We ran HSE on the (110) surface of Hf5In (space group P4/mmm) (4.4 Å film) and found that its workfunction is 4.07 eV.
We ran r²SCAN on a neutral Te vacancy in CdPb2STe2 (space group P-3m1) (24 atoms per supercell) and found that its calculated widest gap in the density of states around EF is 0.423 eV and its calculated ε(lowest unoccupied) − ε(highest occupied) is 0.259 eV.
When a (1 0 0)-oriented AuRbSe surface (space group Cmcm) (d_slab = 10.1 Å) is calculated with r²SCAN, the ionization potential (IP) is 4.32 eV.
We ran HSEsol+SOC on a (1 1 0)-oriented ZnAgAuPt surface (space group P4mm) (d_slab = 8.1 Å) (remark: doubtful: it includes the strain energy of another functional's geometry) and found that its surface formation energy is 1.49 J/m².
We ran DFT-LDA on a Re substitutional on Cu in stannite CZGSe (space group I-42m) (1 out of 8) (remark: doubtful) and found that its total spin magnetic moment of the cell is 0.385 μ_B and its maximum site-projected spin moment is 0.173 μ_B.
When a neutral Fe vacancy in Fe2Pd9Ni (space group P4/mmm) (48-atom cell, from the pure elements) is calculated with GGA-PBEsol, the formation energy E_f is 1.63 eV.
When MgLaInSiO6 (space group I-4) is calculated with HSE, the cell volume per atom is 10.5 Å3/atom.
When the (100) surface of Sc2HfGe2 (space group P4/mbm) (3.6 Å film) is calculated with r2SCAN+SOC, the electronic DOS in a window of about ±0.2 eV centered on the Fermi energy is 1.254 states/eV per atom.
When an As substitutional on Se (site 1 of 4) in Cd3PbSe4 (space group Pm) (x_As = 6.25%) is calculated with HSE, the calculated widest gap in the density of states around EF is 0.324 eV, the calculated ε(lowest unoccupied) − ε(highest occupied) is 0.221 eV, the total spin magnetic moment of the cell is 1 μ_B and the maximum site-projected spin moment is 0.199 μ_B.
We ran GGA-PBEsol on the (101) surface of NbRu3Ge2 (space group P4/mmm) (8.6 Å film) and found that its surface formation energy is 2.27 J/m².
We ran GGA-PBEsol on YScTa2Ir4P4 (space group Pm) and found that its formation enthalpy is -0.76 eV atom⁻¹.
We ran GW (G₀W₀@r2SCAN) on a (11-20)-oriented LaRbS2 surface (space group R-3m) (d_slab = 6.4 Å) and found that its calculated energy gap is 4.16 eV. Measurements on LaRbS2 (R-3m) find a band gap of 3.84 eV (doped, band edge in photoluminescence excitation).
We ran HSE12 on a (1 1 0)-oriented FeTi2 surface (space group I4/mmm) (d_slab = 8.3 Å) and found that its workfunction is 4.22 eV.
We ran HISS on Ga substituting for In in InAlB4N6 (space group P3m1) (1 in 4) and found that its calculated widest gap in the density of states around EF is 2.569 eV and its calculated ε(lowest unoccupied) − ε(highest occupied) is 2.569 eV.
When a (0 0 1)-oriented V4SbSe8 surface (space group F-43m) (d_slab = 5.1 Å) is calculated with HISS, the maximum site-projected spin moment is 2.012 μ_B.
When a Ge substitutional on Ga (9-fold site) in Ga5Mn (space group I4/mcm) (1 out of 20) is calculated with HSE (remark: doubtful: it includes the strain energy of another functional's geometry), the substitution energy is 0.32 eV.
When a (0 0 1)-oriented CuHf2Ge surface (space group P21/m) (d_slab = 14.0 Å) is calculated with HSE, the calculated energy gap is 0.00 eV.
When a (0 1 0)-oriented CoAuS2 surface (space group P2/c) (d_slab = 13.2 Å) is calculated with GGA-PBEsol, the workfunction is 5.09 eV.
We ran r²SCAN on the (100) surface of Pt2Pd8Bi (space group C2/m) (13.8 Å film) and found that its workfunction is 5.12 eV.
When a (1 0 1)-oriented FePdOTe surface (space group P4/nmm) (d_slab = 10.5 Å) is calculated with HSE (remark: doubtful: the cells may differ in a second way, such as a distortion that only some of them made, so their differences needn't come from the stated change), the net spin moment is 1.04 Bohr magnetons per atom.
We ran HSE on a Sb substitutional on P (5-fold site) in CuIr4La2P3 (space group P-4m2) (1 out of 9) (remark: doubtful: it includes the strain energy of another functional's geometry) and found that its substitution energy is 1.07 eV.
When the (0001) surface of UPt3 (space group P63/mmc) (5.0 Å film) is calculated with HSE (remark: doubtful: it includes the strain energy of another functional's geometry), the surface formation energy is 1.19 J/m².
When the (110) surface of LaY4Ag (space group P4/mmm) (10.1 Å film) is calculated with HSE, the workfunction is 2.80 eV.
We ran PBEsol+DMFT on a slab model of the (110) surface of AlAu2Ti (about 9 Å thick, with thallium in place of the outermost aluminum) and found that its largest screened d-shell local moment in the paramagnetic phase is 0.429 μ_B, its instantaneous d-shell moment (maximum over sites) is 1.698 μ_B and its quasiparticle mass renormalisation is 1.316.
We ran GGA-PBEsol on a neutral Li vacancy (9-fold site) in Li14P2N6O3 (space group P-3) (25 atoms per supercell) and found that its total spin magnetic moment of the cell is 1 μ_B and its maximum site-projected spin moment is 0.141 μ_B.
When Te substituting for Br in Sc2S2BrI (space group Pmm2) (1 in 4) is calculated with B1WC, the calculated ε(lowest unoccupied) − ε(highest occupied) is 1.253 eV, the total spin magnetic moment of the cell is 1 μ_B and the maximum site-projected spin moment is 0.542 μ_B.
We ran HSE06+D3(BJ) on an Al substitutional on Ni in Ni2PTe2 (space group P63/mmc) (1 out of 12) and found that its electronic DOS in a window of about ±0.4 eV centered on the Fermi energy is 0.354 states/eV per atom.
When a neutral vanadium vacancy (site 1 of 2) in ordered VW0.5Mo0.5Te4 (space group P3m1) (48 atoms per supercell) is calculated with r2SCAN+rVV10, the average displacement of first-nearest-neighbor atoms away from the defect site is 0.023 Å and the maximum host-atom displacement is 0.067 Å.
We ran MS0 on Pd6HfSc (space group P4/mmm) and found that its electronic DOS in a window of about ±0.4 eV centered on the Fermi energy is 0.494 states/eV per atom.
When a neutral Pb-on-Se antisite (site 6 of 6) in MgPb3Sn2Se6 (space group P3m1) (36-atom cell, from the pure elements) is calculated with MACE-MPA-0 (machine-learned potential), the formation energy E_f is 2.67 eV.
When a (11-20)-oriented Cu2BaSe2 surface (space group P-3m1) (d_slab = 6.3 Å) is calculated with MS-B86bl, the conduction band minimum below the vacuum level is 1.89 eV.
We ran r²SCAN on an As substitutional on Si (site 3 of 3) in Pt3CoSc2Si4 (space group P-4m2) (1 out of 16) and found that its unit-cell edge length a is 3.843 Å, its length of lattice vector c is 10.54 Å, its ⟨dNN⟩ (dopant site, 5-fold coordination) is 2.460 Å and its change in average atomic volume is 0.461 %.